{"compound": "Zn2SSe", "space_group": "P3m1", "system": "-1.5% uniaxial strain along [11-20]", "method": "GGA-PBE", "remark": "without LO-TO splitting", "highest optical phonon frequency at Γ [cm⁻¹]": 286}
{"compound": "ordered AlAs₀.₂₅Sb₀.₇₅", "space_group": "P-43m", "method": "PBE+D3(BJ)", "elastic stiffness c44 [GPa]": 39.47}
{"compound": "MgCdZnO₃", "space_group": "P3m1", "system": "+2% biaxial strain in the (11-20) plane, other dimensions held", "method": "LDA", "average electron effective mass [m_e]": 0.19}
{"compound": "AuNiSn₂", "space_group": "P-6m2", "system": "-1.2% biaxial strain in the (0001) plane", "method": "GGA-PBE", "lattice strain perpendicular to the (0001) planes [%]": 1.222}
{"compound": "HfPtS₄", "space_group": "P2/m", "method": "PBE+D3(BJ)", "remark": "without LO-TO splitting", "highest optical phonon frequency at Γ [cm⁻¹]": 347}
{"compound": "Ga₂AlPAs₂", "space_group": "P3m1", "method": "MACE-MPA-0 (machine-learned potential)", "min. optical phonon freq. at Γ (imag. as negative) [cm⁻¹]": 63.67}
{"compound": "Th2MnN3", "space_group": "C2/m", "method": "r²SCAN", "formation enthalpy [eV/atom]": -1.56}
{"compound": "AgCu₂Al", "space_group": "F-43m", "method": "GGA-PBEsol", "atomic volume [A^3/atom]": 13.6}
{"compound": "ordered Cd₀.₈Hg₀.₂Se", "space_group": "Cm", "method": "vdW-DF-C09", "formation enthalpy [eV/atom]": -0.43}
{"compound": "cubic strontium titanium trioxide", "space_group": "Pm-3m", "system": "+3% biaxial strain in the (001) plane", "method": "GGA-PBEsol", "density [g/cm^3]": 4.936, "mean nearest-neighbour (NN) spacing [angstrom]": 2.124, "shortest Ti nearest-neighbour distance [angstrom]": 1.917, "largest Ti–ligand distance in the first coordination shell [angstrom]": 2.006, "lattice strain perpendicular to the (001) planes [%]": -1.600, "measured": "unstrained SrTiO3 (tausonite, cubic perovskite, Pm-3m): density 5.12 g/cm³"}
{"compound": "GaAl2N3", "space_group": "P3m1", "system": "+1.5% biaxial strain in the (10-10) plane", "method": "GGA-PBEsol", "remark": "doubtful", "hole conductivity effective mass (directional harmonic mean) [m_e]": 0.551}
{"compound": "InCu₇O₄", "space_group": "P2/m", "system": "-1.5% biaxial strain in the (100) plane", "method": "MACE-MPA-0 (machine-learned potential)", "atomic volume [A^3/atom]": 14.1}
{"compound": "Ti3WSi8", "space_group": "Amm2", "method": "GGA-PBEsol", "atomic volume [A^3/atom]": 13.9}
{"compound": "ordered AuIn₀.₅Al₁.₅", "space_group": "Fmm2", "method": "LAK", "density of states within about 0.2 eV of the Fermi energy [states/eV per atom]": 0.328}
{"compound": "CdSnSiGeO₇", "space_group": "P1", "method": "r²SCAN", "lattice parameter a [angstrom]": 4.758, "b-axis lattice constant [angstrom]": 5.487, "c [angstrom]": 5.522, "density [g/cm^3]": 5.363, "mean nearest-neighbour (NN) spacing [angstrom]": 1.757, "shortest O nearest-neighbour distance [angstrom]": 1.610}
{"compound": "strontium digallide", "space_group": "P6/mmm", "system": "-1.5% uniaxial strain along [1-100]", "method": "optB88-vdW", "density of states within about 0.2 eV of the Fermi energy [states/eV per atom]": 0.446, "Fermi velocity averaged over the Fermi surface [10⁵ m/s]": 5.537, "E(ε) − E(0) [meV atom⁻¹]": 1.917, "stress along the uniaxial loading direction (positive for tension) [GPa]": -1.665}
{"compound": "Pb₂FeSe₂Te", "space_group": "P3m1", "method": "MACE-MPA-0 (machine-learned potential)", "atomic volume [A^3/atom]": 26.6}
{"compound": "ordered Sn₀.₅Si₀.₅O₂", "space_group": "Cmmm", "system": "-2% biaxial strain in the (001) plane", "method": "GGA-PBEsol", "lattice parameter a [angstrom]": 6.149, "b-axis lattice constant [angstrom]": 6.306, "c [angstrom]": 3.000, "density [g/cm^3]": 6.018, "mean nearest-neighbour (NN) spacing [angstrom]": 1.823, "shortest Si nearest-neighbour distance [angstrom]": 1.726}
{"compound": "In₄GaPAs₄", "space_group": "I4mm", "system": "-4.5% uniaxial strain along [100]", "method": "GGA-PBE", "c [angstrom]": 28.32, "density [g/cm^3]": 6.434, "mean nearest-neighbour (NN) spacing [angstrom]": 2.735, "shortest P nearest-neighbour distance [angstrom]": 2.532, "largest P–ligand distance in the first coordination shell [angstrom]": 2.858, "mean lateral strain ε_lat [%]": 1.675}
{"compound": "ZrTiO4", "space_group": "I-4m2", "method": "GW (G0W0 from PBEsol)", "computed minimum direct energy gap [eV]": 4.125, "measured": "ZrTiO4 (alloy, Pbcn): band gap 3.65 eV (diffuse reflectance at room temperature)"}
{"compound": "MgCdGa2Al2O8", "space_group": "Imm2", "method": "GGA-PBEsol", "atomic volume [A^3/atom]": 10.5}
{"compound": "ordered Ga₀.₂₅Al₀.₇₅As", "space_group": "Cm", "system": "+3% shear strain between [001] and [010]", "method": "HSE06@PBE", "computed minimum direct energy gap [eV]": 1.664, "measured": "unstrained Ga0.25Al0.75As (alloy, F-43m): smallest direct gap 2.42 eV (300 K, Schottky barrier photoresponse)"}
{"compound": "CsNaCd8Bi6", "space_group": "Pmmm", "method": "GGA-PBE", "density of states within about 0.4 eV of the Fermi energy [states/eV per atom]": 0.287}
{"compound": "SnSSe", "system": "ultrathin sheet, +1.5% uniaxial strain in its plane, at right angles to a shortest lattice vector", "method": "PBEsol+D3(BJ)", "computed minimum direct energy gap [eV]": 1.306}